DFT results

With HSE06 hybrid DFT, we obtain for tetragonal ScBaGeF (space group P4/nmm) (+2% equibiaxial strain in (110)) a calculated lowest direct band-gap energy E_dir of 1.387 eV.

With r2SCAN meta-GGA, we obtain for rutile MgF2 (space group P42/mnm) a calculated lowest direct band-gap energy E_dir of 8.034 eV. In experiments on MgF2 (P42/mnm), the band gap is 12.4 eV (reflectance).

With optPBE-vdW, we obtain for Cu2Sc2STe3 (space group C2) (+0.5% biaxial strain in the (100) plane) an average volume per atom of 24.1 Å^3/atom.

With GGA-PBEsol, we obtain for cubic SnHf3H (space group Pm-3m) a lowest zone-center optical phonon frequency (negative if imaginary) of 123.9 cm⁻¹.

With PET-OMAD-S (machine-learned potential), we obtain for rhombohedral InTa2C (space group R3m) a lowest zone-center optical phonon frequency (negative if imaginary) of 84.31 cm⁻¹.

With GGA-PBEsol, we obtain for tetragonal AlCoPtTa (space group P4mm) a lowest zone-center optical phonon frequency (negative if imaginary) of 100.3 cm⁻¹, a 300 K lattice-scattering resistivity in the basal plane of 16.51 uOhm cm, a c-axis electron-phonon resistivity at 300 K of 14.07 uOhm cm, an electron-phonon mass enhancement parameter λ of 0.222 and an electronic mean free path at T = 300 K of 10.32 nm.

With DFT-LDA, we obtain for tetragonal Cu5Co4 (space group I4/mmm) (using the Co4Pt5 cell parameters) a calculated energy band gap of 0.00 eV.

Calculations on tetragonal SnCaAg2S4 (space group I-42m) with GGA-PBEsol (remark: without LO-TO splitting) yield a highest phonon wavenumber at q = 0 (without LO–TO splitting) of 343 cm⁻¹.

With GGA-PBEsol, we obtain for tetragonal RuCrTa2 (space group P4/mmm) a c13 of 161.7 GPa, a c33 of 465.4 GPa, a c44 of 80.66 GPa, a polycrystalline Poisson's ratio ν (Hill average) of 0.323, a polycrystalline P-wave velocity of 5.289 km/s and a transverse elastic wave velocity in the polycrystal of 2.706 km/s.

With GGA-PBEsol, we obtain for trigonal AlGaAsSb (space group P3m1) a calculated energy band gap of 0.25 eV.

Calculations on orthorhombic Pt5Ag3 (space group Amm2) (using the Ag3Au5 cell parameters) with r2SCAN+rVV10+SOC yield a DOS near E_F (about ±0.2 eV) of 0.758 states/eV per atom.

With mBEEF, we obtain for orthorhombic VAu3S2Te2 (space group Cmm2) a ΔE_f of -0.35 eV per atom.

With HSE06 hybrid DFT, we obtain for Mo2SSe3 (space group P-3m1) (on the lattice of Ti2SSe3) a calculated energy band gap of 0.00 eV.

Calculations on orthorhombic WSc2N4 (space group Fddd) with r2SCAN meta-GGA yield a lowest zone-center optical phonon frequency (negative if imaginary) of 52.62 cm⁻¹.

Calculations on defect stannite Ga2ZnSe4 (space group I-42m) with r2SCAN meta-GGA yield a static dielectric constant κ of 10.0.

With HSE06 hybrid DFT, we obtain for monoclinic Ge4I5Br3 (space group Cm) (remark: doubtful: it includes the strain energy of another functional's geometry) an enthalpy of mixing ΔH_mix from the P-3m1 end members GeI2 and GeBr2 of 2.884 meV atom⁻¹.

Calculations on orthorhombic AlInPAs (space group Pmm2) (-3.6% equibiaxial strain in (010)) with BEEF-vdW yield an E(ε) − E(0) of 26.75 meV atom⁻¹ and an average of the two in-plane principal stresses (tension taken as positive) of -4.842 GPa.

With PET-OMAD-S (machine-learned potential), we obtain for tetragonal Zr2NbCN2 (space group I4mm) an average volume per atom of 11.6 Å^3/atom.

With vdW-DF3-opt2, we obtain for rock-salt InN (space group Fm-3m) (+6.75% shear strain between [110] and [001]) (remark: without LO-TO splitting) a highest phonon wavenumber at q = 0 (without LO–TO splitting) of 263 cm⁻¹. As measured, InN (F-43m) has a highest zone-centre phonon of 457 cm⁻¹ (film, Raman scattering).

With r2SCAN+SOC, we obtain for cubic VBa2SbO6 (space group Fm-3m) a largest on-site spin moment of 1.887 μB and a maximum magnitude of the site-projected orbital moment of 0.062 μB.

With optB88-vdW, we obtain for orthorhombic Ga2LaSr (space group Amm2) (remark: doubtful: it includes the strain energy of another functional's geometry) a ΔE_f of -0.52 eV per atom.

With HSE06 hybrid DFT, we obtain for hexagonal AlAuNb4C2 (space group P-6m2) a DOS near E_F (about ±0.2 eV) of 0.315 states/eV per atom.

Calculations on cubic SnCoMn2 (space group F-43m) with GGA-PBEsol (remark: doubtful; without LO-TO splitting) yield a highest phonon wavenumber at q = 0 (without LO–TO splitting) of 245 cm⁻¹.

With r2SCAN meta-GGA, we obtain for tetragonal PtCoSi4 (space group P4/mmm) an ω_max(Γ) of the simulation cell of 449.6 cm⁻¹.

Calculations on Cu3Au-type Pt3Ti (uniaxial strain ∥ [111]: -2%) with PBEsol+DMFT yield a calculated energy band gap of 0.00 eV.

Calculations on SrSnWO6 (space group P312) with HSE06 hybrid DFT yield a ΔE_f of -2.26 eV per atom.

Calculations on SrBi2O6 (space group P-31m) with GGA-PBEsol yield a calculated lowest direct band-gap energy E_dir of 1.546 eV.

With HISS, we obtain for orthorhombic Zn3CuMgO5 (space group Imm2) a magnetic moment per atom of 0.10 μB/atom.

With r2SCAN meta-GGA, we obtain for monoclinic PdTlRbF3Br (space group Pm) (remark: without LO-TO splitting) a highest phonon wavenumber at q = 0 (without LO–TO splitting) of 501 cm⁻¹.

With HSE06 hybrid DFT, we obtain for rhombohedral SrSiF6 (space group R-3) a calculated lowest direct band-gap energy E_dir of 10.11 eV.

Calculations on hexagonal CoTiGe (space group P-62m) (+3.6% equibiaxial strain in (0001)) with GGA-PBEsol yield a magnetic moment per atom of 0.19 μB/atom.

With SCAN, we obtain for cubic Cu3SbS4 (space group P-43m) (using the Cu3AsS4 cell parameters) a DOS near E_F (about ±0.2 eV) of 0.185 states/eV per atom.